We ran LDA on Al₃P₂As (P3m1, trigonal) (+1.12% shear, axes [112̄0] and [11̄00]) (remark: doubtful) and found that its m_e* is 0.32 m_e. When MoWSSe₃ (P3m1, trigonal) is calculated with PBE, the computed electronic band gap is 0.79 eV. When a 2D sheet of CuSn₃O₄ is calculated with r2SCAN, the mean density of states in a window of roughly ±0.2 eV centred on E_F is 0.099 states/eV per atom. When TiWRh₂ (P4/mmm, tetragonal) is calculated with PBE, the mean density of states in a window of roughly ±0.2 eV centred on E_F is 0.894 states/eV per atom and the mean Fermi speed is 3.840 10⁵ m/s. When V₂AlGaO₆ (R3, rhombohedral) is calculated with PBEsol, the V/N is 9.5 Å^3/atom. We ran r2SCAN+D3(BJ) on As (Pm3̄m, cubic) and found that its V/N is 19.4 Å^3/atom. In experiments on As (R-3m), the volume is 21.52 Å³/atom (299 K, diffraction). We ran HSEsol on HfTiO₄ (P4̄m2, tetragonal) and found that its computed direct band gap is 3.878 eV. When W₄Mo (Fmmm, orthorhombic) (-1% equibiaxial strain in (100)) is calculated with EAM (force field), the strain energy E_s is 5.543 meV per atom and the mean biaxial stress (tension positive) is -5.627 GPa. When Sc2AlN3 (Immm) is calculated with PBE, the bulk modulus B_0 is 208 GPa. When rock-salt ScS (Fm-3m) is calculated with PBE, the bulk modulus B_0 is 100 GPa. When NbWS₂Se₂ (P6̄m2, hexagonal) is calculated with PBE+D3(BJ), the density of states at the Fermi level is 0.507 states/eV per atom. When LiZn₃B (P6/mmm, hexagonal) (P = 12 GPa) is calculated with r2SCAN (remark: doubtful), the mean density of states in a window of roughly ±0.2 eV centred on E_F is 0.206 states/eV per atom.